DFT results

Co$_{3}$PtSi$_{4}$ (space group No. 146) (+1.12% shear strain between [11-20] and [0001]) was studied in r2SCAN meta-GGA, where its density of states within about 0.2 eV of the Fermi level equals 0.415 states/eV per atom. Tl2LiInCl6 (space group P-3m1) (-1% uniaxial strain along [0001]) was studied in PET-OMat-S (machine-learned potential), where its volume equals 28.6 Å³ per atom. molybdenite (molybdenum(IV) sulfide) (space group No. 194) (at 0.5 GPa) was studied in GFN1-xTB (tight binding) (remark: doubtful: it relaxed to a cell whose proportions differ from the given one's by over 8%), where its volume equals 17.8 Å³ per atom. As measured, MoS2 (P63/mmc) at ambient pressure has a volume of 17.73 Å³/atom (diffraction). ordered Sn$_{0.5}$Ge$_{0.5}$S$_{0.25}$Se$_{0.5}$Te$_{0.25}$ (space group No. 6) was studied in revPBE, where its calculated smallest direct gap equals 0.393 eV. Within DFT (PBEsol), NaYBi6 (space group P4/mmm) (+0.75% uniaxial strain along [001]) is found to have a density of states within about 0.2 eV of the Fermi level of 0.481 states/eV per atom, an energy relative to the unstrained cell of 0.051 meV/atom and a uniaxial stress, positive in tension of 0.144 GPa. Within HSE06@PBE, ordered Ge$_{0.25}$Si$_{0.75}$ (space group No. 146) is found to have a calculated smallest direct gap of 1.239 eV. YTaO$_{4}$ (yttrium orthotantalate) (space group No. 115) was studied in HSE06@PBE, where its calculated smallest direct gap equals 4.682 eV. Measurements on YTaO4 (C2/c) find a band gap of 5.0 eV (transmittance). Within GFN1-xTB (tight binding), CuPt-ordered GaP$_{0.5}$As$_{0.5}$ (+1.5% biaxial strain in the (0001) plane) is found to have a volume of 23.7 Å³ per atom. HfWO$_{4}$ (space group No. 65) (-1% biaxial strain in the (001) plane) was studied in DFT (PBE), where its density of states within about 0.2 eV of the Fermi level equals 0.768 states/eV per atom, its energy relative to the unstrained cell equals 2.225 meV/atom and its mean in-plane stress, positive in tension equals -2.821 GPa. Within vdW-DF-cx, corundum-type vanadium trioxide (space group No. 167) (+2% uniaxial strain along [1-100]) is found to have a net moment of 0.00 μB per atom. Within rVV10, TiAlI$_{6}$ (space group No. 146) is found to have a net moment of 0.12 μB per atom. ordered Ir$_{2}$Ge$_{0.5}$Si$_{0.5}$ (space group No. 187) was studied in DFT (PBEsol), where its density of states within about 0.2 eV of the Fermi level equals 0.511 states/eV per atom. LiAlO$_{2}$ (lithium metaaluminate) (space group No. 156) was studied in r2SCAN meta-GGA, where its calculated band gap equals 2.84 eV. YHf$_{2}$Ta (space group No. 25) was studied in DFT (PBE), where its energy of formation equals 0.22 eV per atom. Within DFT (PBE), Ti3HfCN3 (space group Amm2) is found to have an energy of formation of -1.54 eV per atom. A sheet of TaWTe4 was studied in DFT (PBEsol), where its work function equals 4.97 eV. HfVO$_{4}$ (space group No. 18) was studied in r2SCAN meta-GGA, where its volume equals 11.0 Å³ per atom. Within MACE-MPA-0 (machine-learned potential), cubic CoPb$_{2}$TeO$_{6}$ (remark: not the ground state) is found to have a volume of 13.4 Å³ per atom. As measured, CoPb2TeO6 (Fm-3m) has a volume of 12.82 Å³/atom (diffraction). Within DFT (PBE), Pb$_{3}$Hg$_{2}$Te$_{5}$ (space group No. 12) is found to have a density of states within about 0.2 eV of the Fermi level of 0.273 states/eV per atom. Within DFT (PBEsol), LiCu$_{3}$Sn$_{2}$ (space group No. 164) is found to have a density of states within about 0.4 eV of the Fermi level of 0.376 states/eV per atom. TaWO4 (space group P-421m) was studied in r2SCAN meta-GGA, where its volume equals 11.5 Å³ per atom. Within DFT (PBE), Sr2CuWS6 (space group Fm-3m) is found to have a density of 4.709 g/cm³, a mean distance to the nearest neighbour of 2.577 Å, a lattice constant a of 9.537 Å and a mean distance from the S site to its 2 nearest neighbours of 2.384 Å. Within DFT (PBE), TiN (titanium mononitride) (space group No. 194) is found to have an energy of formation of -1.47 eV per atom. Measurements on TiN (rock-salt (B1), Fm-3m) find a formation enthalpy of -338 kJ/mol (293 K). Within DFT (PBEsol), Li$_{2}$VSe$_{2}$ (space group No. 115) (+4.5% shear strain between [001] and [100]) is found to have a calculated band gap of 0.00 eV. Ti$_{3}$CN$_{2}$ (space group No. 164) was studied in DFT (PBE), where its volume equals 9.8 Å³ per atom. CoPtNi (space group Imm2) (+1.5% uniaxial strain along [100], other dimensions held) was studied in vdW-DF-cx, where its density of states within about 0.2 eV of the Fermi level equals 0.980 states/eV per atom, its mean Fermi velocity equals 3.152 10⁵ m/s, its spin polarisation near the Fermi level equals -62.73 % and its largest spin moment on one atom equals 1.812 μB. Ba$_{2}$TiSnO$_{6}$ (space group No. 123) (+2.4% uniaxial strain along [001], other dimensions held) was studied in r2SCAN meta-GGA (remark: doubtful), where its hole mass (harmonic mean over directions) equals 1.181 m_e. Within Stillinger-Weber (force field), Cd2ZnSeTe2 (space group P3m1) is found to have a lowest optical phonon at the zone centre (negative if imaginary) of 48.62 cm⁻¹. Within PET-MAD-S 1.6 (machine-learned potential), ordered Nb$_{0.5}$Ta$_{0.5}$Ge (space group No. 123) is found to have a bulk modulus of 148 GPa. Ni$_{2}$GeO$_{4}$ (nickel orthogermanate) (space group No. 227) (spins alternating (001) planes) was studied in PBEsol+U (remark: doubtful: it includes the strain energy of another functional's geometry), where its energy relative to the ferromagnetic start equals 8.88 meV per Ni atom. Within HSE06 hybrid DFT, Sr$_{2}$SnTiO$_{6}$ (space group No. 87) is found to have a calculated band gap of 4.70 eV. A sheet of BiSbTe3 (+1.5% biaxial strain in its plane) was studied in MACE-MPA-0 (machine-learned potential), where its energy relative to the unstrained cell equals 2.927 meV/atom and its mean in-plane stress, positive in tension equals 0.906 N/m.